First-principles data

Formula, Space group, System, Method, Remark, Result, measured
β-indium monoselenide, -, -, PET-OMat-S+D3(BJ) (machine-learned potential), without LO-TO splitting, highest Γ-point phonon frequency 221 cm^-1, highest zone-centre phonon 227 cm⁻¹ (micro-Raman at room temperature)
rhombohedral KNbO3, R3m, at 2 GPa, MACE-MPA-0 (machine-learned potential), -, volume 13 Å3/atom, KNbO3 (P4mm) at ambient pressure: volume 12.98 Å³/atom (diffraction)